First-principles data

orthorhombic perovskite SrHfO3 in Pnma was studied in vdW-DF3-opt2, where its E_form equals -3.60 eV atom⁻¹. When it is measured, the formation enthalpy is -1784 kJ/mol (298 K, Kubaschewski's thermochemical tables).
Within LAK, chalcopyrite CuAlSe2 in I-42d is found to have an E_form of -0.75 eV atom⁻¹.
Within r²SCAN+rVV10, α-BiB3O6 is found to have an E_form of -2.33 eV atom⁻¹.
CrB-type ZrPt was studied in PET-OMat (a learned potential that was trained on PBE), at its own relaxed structure and not DFT's, where its E_form equals -1.11 eV atom⁻¹. In experiments on it, the formation enthalpy is -190 kJ/mol.
Within optB88-vdW, RbFeMo2O8 in P-3m1 is found to have an E_form of -2.07 eV atom⁻¹.
Within BLYP, orthorhombic PrScO3 is found to have an E_form of -3.58 eV atom⁻¹.
BaLa2In2S7 in Pbam was studied in revTPSS, where its E_form equals -1.64 eV atom⁻¹.
Within rev-vdW-DF2, scheelite SrWO4 in I41/a is found to have an E_form of -2.83 eV atom⁻¹. In experiments on SrWO4 (I41/a), the formation enthalpy is -1639 kJ/mol (298 K, Barin's thermochemical tables).
Within DFT-HSE06, IrS2 in Pnma is found to have an E_form of -0.56 eV atom⁻¹. Experiment gives IrS2 (Pnma) a formation enthalpy of -138 kJ/mol.
Within SCAN, monoclinic ZnAs2 is found to have an E_form of -0.19 eV atom⁻¹. When it is measured, the formation enthalpy is -73.61 kJ/mol (emf of a molten-salt cell).
Within revPBE, WOF4 in P-1 (remark: it relaxed far from the starting structure) is found to have an E_form of -2.55 eV atom⁻¹. In the lab, WOF4 (C2/m) shows a formation enthalpy of -1407 kJ/mol (298 K).
Within r²SCAN+D3, Hg3AsS4Cl in P63mc is found to have an E_form of -0.34 eV atom⁻¹.